Computed values

Crystal, Symmetry, expt., Functional, Result
GaGeNb4, "P4/mcc, no. 124", -, DFT-r2SCAN, lattice constant a 6.235 Å; lattice constant c 5.257 Å; density 8.352 g/cm³; mean distance to the nearest neighbour 2.666 Å; shortest distance between two atoms 2.629 Å
niobium monoxide (NbO), "Pm-3m, no. 221", a = 4.21 Å (vacancy-ordered rocksalt (Nb3O3)), DFT-PBEsol, lattice constant a 4.191 Å